r2SCAN run on CrB-type NbB, under biaxial strain of +1.5% in the (010) plane finished: volume = 11.7 Å³ per atom; vs observed: unstrained NbB (Cmcm): volume 11.39 Å³/atom (diffraction)
r2SCAN+D3(BJ) run on rhombohedral WS2, under +4.5% shear between [1-100] and [11-20] finished: calculated band gap = 1.15 eV; vs observed: unstrained WS2 (3R, R3m): optical gap 2.07 eV
PBEsol run on B20 PtAl, +1.6% equibiaxial strain in (111), other strain components zero finished: calculated band gap = 0.00 eV; vs observed: unstrained PtAl (cubic chiral B20 (FeSi type), P213): band gap 0 eV (metallic, no gap)
PET-OMAD-S+D3(BJ) (machine-learned potential) run on H1 I1 Rb2 Se1 (space group P2_1/m) (remark: doubtful: it relaxed to a cell whose proportions differ from the given one's by over 8%) finished: volume = 31.7 Å³ per atom
B3PW91 run on As1 B5 N3 P1 (space group Imm2) finished: calculated smallest direct gap = 1.811 eV
HSE06 run on Ag1 Au2 Y1 (space group I4/mmm) finished: calculated band gap = 0.00 eV
r2SCAN run on Al1 O1 (space group Imm2) finished: volume = 14.6 Å³ per atom
HSE06 run on Ta2 V1 W3 (space group P4/mmm), in the unit cell of TiTa2W3 finished: calculated band gap = 0.00 eV